CdZn3Te4 in P-4m2, -1.6% biaxial strain in the (001) plane by DFT (LDA) => E_strain 2.739 meV per atom, mean biaxial stress (tension positive) -0.950 GPa
Hf4 P1 Zn1 in No. 97 by DFT-PBEsol => intrinsic resistivity at 300 K 53.6 μΩ·cm
Al5 Cu1 Mo1 Nb1 in No. 25 by MACE-MPA-0 (machine-learned potential) => volume 14.9 Å³ per atom
TiNiRu5 in P4/mmm by WC => DOS near EF (about ±0.2 eV) 1.274 states/eV per atom
B2 O4 Zn1 in No. 15 by r²SCANh => calculated VBM–CBM gap 6.21 eV
Ga1 In3 Te4 in No. 160 by HSE06+D3(BJ) => volume 32.4 Å³ per atom
Cd1 Mg2 Te4 Zn1 in No. 6 by SevenNet-l3i5 (machine-learned potential) => volume 33.8 Å³ per atom
Ag4 S3 Se5 Si2 Zn2 in No. 1 by DFT-PBEsol => shear sound speed (polycrystalline) 1.942 km/s, θD from elastic constants 231.7 K, directionally averaged hole effective mass (harmonic mean) 0.568 mₑ
AlGa2PAs2 in I-4m2 by DFT (LDA) => volume 21.4 Å³ per atom
Cd1 Li2 S4 Sn1 in No. 121, under biaxial strain of +1.5% in the (001) plane by DFT-PBEsol => lowest optical phonon frequency at Γ (imaginary shown as negative) 70.30 1/cm, ⟨ε∞⟩ 5.365, long-wavelength refractive index n∞ averaged over polarisation directions 2.316, birefringence (ne − no) -0.103
Al1 Se1 Te3 Tl1 Zn1 in No. 1 by r²SCAN+D3(BJ)-ATM => formation energy -0.46 eV atom⁻¹
Ga6 Sr1 in No. 123 by optPBE-vdW => formation energy -0.28 eV atom⁻¹
N1 Se1 Ti1 Zr1 in No. 160 by PBEsol+DMFT => largest local d moment surviving at long times in the paramagnet 0.198 μB, maximum equal-time d-shell moment 1.555 μB, ratio of the quasiparticle effective mass to the band mass 1.193
Ag1 Ni5 Sn2 in No. 38 by DFT-r2SCAN => intrinsic resistivity at 300 K 12.0 μΩ·cm
Ir1 N2 in No. 14, under uniaxial strain of +1.5% in the [100] direction by DFT-r2SCAN => E_strain 4.576 meV per atom, uniaxial stress σ (positive in tension) 10.52 GPa
MgZr2In in Cmmm by DFT-HSE06 => calculated VBM–CBM gap 0.00 eV
Ag1 Ni2 Sn1 in No. 123 by PET-OMat-S (machine-learned potential) => volume 14.8 Å³ per atom
Be2 S2 Se1 Te3 Zn4 in No. 5 by r²SCAN+D3(BJ) (remark: doubtful: it includes the strain energy of another functional's geometry) => BeZn2SSe2–BeZn2STe2 mixing energy (Imm2 endmembers as reference) 7.937 meV per atom
SrZnO2 in R-3m, +2.4% biaxial strain in the (0001) plane, other dimensions held by rigid-ion Morse (force field) (remark: doubtful: it relaxed to a cell whose proportions differ from the given one's by over 8%) => E_strain 5.035 meV per atom, mean biaxial stress (tension positive) 1.628 GPa
Hf1 Mg1 Zn1 in No. 107 by DFT-r2SCAN => a-axis lattice constant 3.067 Å, lattice parameter c 12.03 Å, mass per unit volume 7.870 g cm⁻³, mean nearest-neighbour (NN) spacing 2.838 Å
Mo6 Nb1 Ta1 in No. 38 by DFT-HSE06 => DOS near EF (about ±0.2 eV) 0.367 states/eV per atom
β-GaSe by DFT-r2SCAN => calculated VBM–CBM gap 1.55 eV; vs experimental value: band gap 2.0 eV
Au3 In1 in No. 123 by r²SCAN+SOC => DOS near EF (about ±0.2 eV) 0.355 states/eV per atom, mean carrier speed at the Fermi energy 10.06 10⁵ m/s
Ge1 Na1 Sb1 in No. 186, under biaxial strain of +1% in the (0001) plane by GW (G₀W₀@HSE06) => calculated Eg (direct) 0.880 eV
Cd1 Cs2 O2 in No. 139 by PET-OMat-S (machine-learned potential) => lowest optical phonon frequency at Γ (imaginary shown as negative) 50.63 1/cm
Ag2 Ba1 S2 Se2 Sn1 in No. 5, under biaxial strain of -2% in the (001) plane by DFT-HSE06 => volume 26.6 Å³ per atom
Zr6WPt in I4/mmm, -2.4% uniaxial strain along [110] by DFT-HSE06 => calculated VBM–CBM gap 0.00 eV
Cu2 Hf1 Rb2 S4 in No. 21, under uniaxial strain of +3% in the [001] direction by DFT-r2SCAN => lowest optical phonon frequency at Γ (imaginary shown as negative) 52.48 1/cm
As3 B2 In3 P2 in No. 160 by r²SCAN+D3(BJ)-ATM+SOC => volume 21.2 Å³ per atom
C3 Ta2 Ti1 in No. 129 by BEEF-vdW => volume 10.9 Å³ per atom
Rb1 Sc1 Te2 in No. 194, under biaxial strain of +0.8% in the (0001) plane by DFT-HSE06 => calculated Eg (direct) 2.358 eV
Cu2 S3 Si1 in No. 44, under biaxial strain of -2.25% in the (010) plane by PBEsol+D3 => calculated VBM–CBM gap 0.32 eV; vs experimental value: unstrained Cu2 S3 Si1 (Cc): band gap 2.56 eV (powder)